{"formula": "tetragonal CZTS", "sg": "I-42m", "observed": "Cu2ZnSnS4 (I-4): volume = 20.02 Å³/atom (293 K, diffraction)", "xc": "LDA+U", "volume [Å³/atom]": 19}
{"formula": "orthorhombic PtNiSi2", "sg": "Pmn21", "case": "biaxially strained by +0.8% in the (100) plane", "xc": "MACE-MPA-0 (machine-learned potential)", "volume [Å³/atom]": 14}
{"formula": "trigonal Ti3Ta3C4Si2", "sg": "P3m1", "case": "biaxially strained by +4.5% in the (10-10) plane", "xc": "DFT (PBEsol)", "volume [Å³/atom]": 13}
{"formula": "trigonal ordered Sn0.25Si0.75", "sg": "P-3m1", "case": "biaxially strained by -1% in the (10-10) plane", "xc": "DFT (PBEsol)", "volume [Å³/atom]": 23}